Simulation summary

Task: estimate the WC result for cubic Sc₃TiN₄ (scandium titanium nitride) (#221).
Answer: volume 11 Å³ per atom

Q: What does PBEsol give for cubic SnOS (#198)?
A: The volume is 16 Å³ per atom.

When TiO2 (P42/mnm) is measured, the volume is 10.39 Å³/atom (diffraction).
Q: What does PET-OMAD-S (machine-learned potential) give for columbite TiO₂?
A: The volume is 10 Å³ per atom.

Q: What does PET-MAD-S 1.6 (machine-learned potential) give for Cs2PbO3 (Cmc21) (+2% uniaxial strain along [001])?
A: The volume is 23 Å³ per atom.